According to HSE, Al<sub>3</sub>N<sub>2</sub>P (P3m1) (+1.5% shear strain between [0001] and [11-20]) has a computed band gap of 0.00 eV.

According to PBE0-1/3, ordered Co<sub>2</sub>AsPSe<sub>0.5</sub>S<sub>1.5</sub> (P1) has a computed band gap of 3.10 eV.

Measurements on SiO2 (P3121) find a band gap of 8.6 eV (XPS valence edge plus core-level electron energy loss onset). According to mTASK, β-cristobalite SiO<sub>2</sub> (I-42d) has a computed band gap of 9.61 eV.

At the evGW@r2SCAN level, TaCa<sub>4</sub>SbN<sub>6</sub> (C2) shows a computed band gap of 2.89 eV.

In experiments on ZnSiAs2 (chalcopyrite, I-42d), the band gap is 1.7 eV (298 K). At the r2SCAN+D3(BJ) level, ZnSiAs2 (Pna21) shows a computed band gap of 1.33 eV.

When FeSi2 (β, Cmce) is measured, the band gap is 0.85 eV (direct, approximate). According to HSEsol, FeSi2 (P4/mmm) has a computed band gap of 0.00 eV.

At the rev-vdW-DF2 level, Cs3Ag2Br (P4/mmm) shows a computed band gap of 0.24 eV.

At the HSE level, AlCd<sub>2</sub>LiSe<sub>4</sub> (I-42m) shows a computed band gap of 2.63 eV.

At the rev-vdW-DF2 level, WZrC (P-62m) shows a computed band gap of 0.00 eV.

At the TASK level, BaPbHgO2Br2 (Cm) shows a computed band gap of 3.95 eV.

At the HSE level, NaLaTiO4 (P4/nmm) shows a computed band gap of 3.96 eV.

At the HSE level, Y2PdAuAl4 (Amm2) shows a computed band gap of 0.00 eV.

According to PBEsol+D3(BJ), B<sub>2</sub>PAs (Pmc2<sub>1</sub>) (+2.4% biaxial strain in the (001) plane) has a computed band gap of 0.57 eV.

At the MN12-SX level, VTaSi<sub>2</sub>As<sub>2</sub> (P4mm) shows a computed band gap of 0.00 eV.

At the HSE level, Sc3Sn (P63/mmc) (on the lattice of Ti3Sn) shows a computed band gap of 0.00 eV.

When CuScO2 (R-3m) is measured, the optical gap is 3.88 eV (3-layer polytype, powder, UV-vis absorption spectra). At the HSE level, delafossite CuScO<sub>2</sub> (R-3m) shows a computed band gap of 3.60 eV.

At the r²SCAN level, SrCaHf2O6 (Imm2) shows a computed band gap of 4.70 eV.

According to HSEsol, SnSrRb<sub>2</sub>S<sub>4</sub> (I-42m) has a computed band gap of 3.36 eV.

Experimentally, MgSiN2 (wurtzite-type superstructure, orthorhombic, Pna21) at ambient pressure has a band gap of 5.6 eV (powder, X-ray absorption and emission spectroscopy). According to r2SCAN0, chalcopyrite MgSiN<sub>2</sub> (at 10 GPa) has a computed band gap of 5.93 eV.

According to HSE, CdRbCl<sub>3</sub> (P6<sub>3</sub>/mmc) has a computed band gap of 4.92 eV.

According to r²SCAN, CuNi<sub>3</sub>Fe<sub>2</sub> (P4/mmm) has a computed band gap of 0.00 eV.

According to HSE06+D3(BJ), AgGeSeS<sub>2</sub> (C2/m) has a computed band gap of 0.00 eV.

At the HSEsol level, Pt₃TeSSe₄ (P3m1) ((0001) in-plane biaxial strain of -1%) shows a computed band gap of 0.00 eV.

At the GGA-PBEsol level, VO<sub>2</sub>At (Cmcm) shows a computed band gap of 0.00 eV.

At the PBEsol+D3+SOC level, ordered Mg<sub>0.5</sub>Zn<sub>0.5</sub>Se (P3m1) (-1% uniaxial strain along [0001]) shows a computed band gap of 1.44 eV.

According to HSEsol, HfIrRhNi (Pmmm) has a computed band gap of 0.00 eV.

According to HISS, InAgSTe (I2<sub>1</sub>2<sub>1</sub>2<sub>1</sub>) has a computed band gap of 1.52 eV.

In the lab, unstrained IrTiSb (F-43m) shows an optical gap of 2.4 eV (diffuse reflectance). According to HSE, half-Heusler IrTiSb (F-43m) (-2.4% uniaxial strain along [110]) has a computed band gap of 1.58 eV.

At the HSE level, Zr2Te3SeCl4 (Cm) (remark: doubtful: two programs disagree under PBEsol) shows a computed band gap of 1.73 eV.

In the lab, unstrained InCuSe2 (chalcopyrite, I-42d) shows a band gap of 1.0 eV (direct). According to HSE, InCuSe<sub>2</sub> (P-4m2) (+3% biaxial strain in the (001) plane) has a computed band gap of 0.47 eV.

At the GGA-PBEsol level, In<sub>3</sub>AsN<sub>2</sub> (Cmc2<sub>1</sub>) shows a computed band gap of 0.00 eV.

According to HSE06+D3(BJ), MgB<sub>2</sub>F<sub>8</sub> (C2/m) (remark: doubtful) has a computed band gap of 10.66 eV.